Simulation summary

[DFT-r2SCAN] aluminum tantalate (AlTaO4) in No. 13: volume = 10.1 A^3/atom; vs experimental value: AlTaO4 (C2/m): volume = 11.73 Å³/atom (diffraction)